## B2 CuTi in Pm-3m
GGA-PBEsol results
volume: 14.1 Å³ per atom
expt.: CuTi (P4/mmm): volume = 14.08 Å³/atom (diffraction)